As measured, SrGeO3 (Pm-3m) has a band gap of 2.8 eV (cubic perovskite). HSE06 predicts that SrGeO3 (Pm-3m) has a calculated band gap of 2.0 eV.
HSE06 gives Ca₃BiBr₃ (Pm3̄m) a calculated band gap of 2.4 eV.
HSE06 gives TiICl₂ (Amm2) a calculated band gap of 2.4 eV.
HSE06 predicts that Na₂CdThS₄ (P2/m) has a calculated band gap of 2.9 eV.
HSE06 gives Ag₂CuAuO₄ (Immm) a calculated band gap of 1.2 eV.
HSE06 predicts that CdZnO₂ (Cm) has a calculated band gap of 1.4 eV.
HSE06 predicts that Ag₃AuIn₃O₈ (P1̄) has a calculated band gap of 1.3 eV.
HSE06 gives V₄CSe₅ (C2/m) a calculated band gap of 0.1 eV.
r2SCAN predicts that Ca2Mg2Zn15 (R-3m) has a calculated band gap of 0.0 eV.
HSE06 gives KLi₃Np₂S₆ (C2/m) a calculated band gap of 2.1 eV.
HSE06 predicts that MoO2F2 (Pmc21) has a calculated band gap of 4.0 eV.
HSE06 predicts that Na₃CuFe₃O₈ (R3̄m) has a calculated band gap of 0.3 eV.
HSE06 gives C₁₅H₁₁NO (P1̄) a calculated band gap of 3.3 eV.
HSE06 gives TlRuOCl₄ (C2/m) a calculated band gap of 0.0 eV.
HSE06 predicts that AgBi2InSe5 (Cmc21) has a calculated band gap of 1.4 eV.
HSE06 gives Ti2CoIrSb2 (Pm) a calculated band gap of 1.3 eV.